Experimentally, Cu2O (cuprite, Pn-3m) has an electron affinity of 3.1 eV (300 K, approximate).
Task: estimate the DFT-PBEsol result for the (111) surface of cubic Cu₂O (cuprous oxide) (Pn3̄m) (9.8 Å film).
Answer: electron affinity 4.3 eV

Q: What does DFT-r2SCAN give for trigonal InGaNAs(112̄0) (P3m1) (7.6 Å film)?
A: The electron affinity is 4.6 eV.

Measurements on BaS (cubic, Fm-3m) find an electron affinity of 0.84 eV (800 K).
Q: What does DFT-PBEsol give for the (112̄0) surface of hexagonal BaS (barium sulfide) (P6₃/mmc) (4.4 Å film)?
A: The electron affinity is 2.3 eV.

Task: estimate the DFT-r2SCAN result for rhombohedral GaAl₄P₄As(112̄0) (R3m) (5.8 Å film).
Answer: electron affinity 5.0 eV

Q: What does DFT-PBEsol give for the (11-20) surface of In2Al3P4As (R3m) (4.0 Å film)?
A: The electron affinity is 3.8 eV.

Task: estimate the r2SCAN+D3(BJ)-ATM result for the (110) surface of cubic KF (potassium fluoride) (Fm3̄m) (20.6 Å film).
Answer: electron affinity 0.4 eV

Experimentally, the (110) surface of ZnSe (F-43m) has an electron affinity of 4.12 eV ((110) face, photoemission ionisation energy minus band gap).
Task: estimate the SCAN result for zinc-blende ZnSe(110) (10.0 Å film).
Answer: electron affinity 3.6 eV

In experiments on PbS (Fm-3m), the electron affinity is 4.6 eV (300 K).
Q: What does DFT-r2SCAN give for the (001) surface of galena (PbS) (Fm-3m) (14.7 Å film)?
A: The electron affinity is 3.4 eV.

Q: What does HSEsol give for orthorhombic TiWO₅(100) (Pmn2₁) (3.8 Å film)?
A: The electron affinity is 3.9 eV.

Measurements on the (110) surface of GaAs (F-43m) find an electron affinity of 4.07 eV (single crystal, (110) face, photoelectric threshold minus gap).
Q: What does DFT-PBEsol give for the (110) surface of zinc-blende GaAs (F-43m) (18.4 Å film)?
A: The electron affinity is 4.0 eV.

Task: estimate the r2SCAN+D3(BJ) result for a sheet of 3R-WS2 (R3m) (2 layers) (remark: doubtful).
Answer: electron affinity 4.0 eV

Q: What does r2SCAN+rVV10 give for a sheet of GeSb2Se4 (R3m) (1 layer) (remark: doubtful)?
A: The electron affinity is 5.5 eV.